Experiment gives SnO2 (P42/mnm) a shear modulus of 101.8 GPa (cassiterite (rutile structure), 298 K, isotropic average), a Young's modulus of 263 GPa (298 K), a C11 of 262 GPa (single crystal, ultrasonic pulse superposition), a C12 of 177.2 GPa (cassiterite (rutile structure), 298 K) and a C13 of 155.5 GPa (cassiterite (rutile structure), 298 K). With r²SCAN, we obtain for rutile tin dioxide (#136) a Hill shear modulus of 98.83 GPa, a VRH Young's modulus of 255.9 GPa, an elastic stiffness constant C11 of 256.1 GPa, an elastic stiffness constant C12 of 175.5 GPa and an elastic stiffness constant C13 of 151.3 GPa.